DFT results

## cubic perovskite CaNbO3 (space group Pm-3m)
WC results
average volume per atom: 12.7 Å3/atom

## tetragonal YNi2B2C (space group I4/mmm, #139)
GGA-PBEsol results
average DOS within approximately ±0.2 eV of the Fermi level: 0.467 states/eV per atom
direction-averaged ωp: 4.582 eV
in-plane Drude plasma frequency: 4.832 eV
Drude plasma frequency for light polarized along c: 4.037 eV
direction-averaged ρλ: 10.27 10⁻¹⁶ Ω m²
ρλ figure of merit for basal-plane transport: 9.265 10⁻¹⁶ Ω m²
experimental value: plasma energy = 4.25 eV (by reflectance and electron energy loss), plasma energy = 4.25 eV (reflectance and EELS)

## trigonal Sr2PH (space group P3m1, #156)
PET-OMat-S (machine-learned potential) results
Hill shear modulus: 11.26 GPa
Young's modulus (Voigt–Reuss–Hill average): 29.36 GPa
elastic stiffness coefficient c11: 51.38 GPa
elastic stiffness coefficient c12: 15.77 GPa
elastic stiffness coefficient c13: 14.12 GPa
elastic stiffness coefficient c33: 36.30 GPa

## PtNiSi2 (space group P4mm)
GGA-PBEsol results
volumetric mass density: 9.953 g cm⁻³
average nearest-neighbor distance ⟨dNN⟩: 2.350 angstrom
unit-cell parameter a: 3.266 angstrom
lattice parameter c: 4.847 angstrom
⟨dNN⟩ (Pt site, 10-fold coordination): 2.608 angstrom

## 4H-GeC (space group P6_3mc, #186), (0001) biaxial strain, ε = -1%
MACE-MPA-0 (machine-learned potential) results
average volume per atom: 12.2 Å3/atom

## corundum-type In2O3 (space group R-3c)
r2SCAN+D3(BJ) results
CBM effective mass: 0.19 m₀
experimental value: In2O3 (cubic, Ia-3): electron mass = 0.3 m_e

## orthorhombic VWC2 (space group Pmm2, #25), (001) biaxial strain, ε = -4.5%
optB88-vdW results
average DOS within approximately ±0.2 eV of the Fermi level: 0.625 states/eV per atom
Fermi velocity averaged over the Fermi surface: 3.284 10⁵ m/s
energy difference ΔE with respect to the unstrained lattice: 98.20 meV atom⁻¹
average in-plane normal stress (+ tensile, − compressive): -38.33 GPa

## hexagonal WSTe (space group P-6m2, #187), +3% [1-100] uniaxial strain
PBE+D3(BJ) results
average volume per atom: 20.8 Å3/atom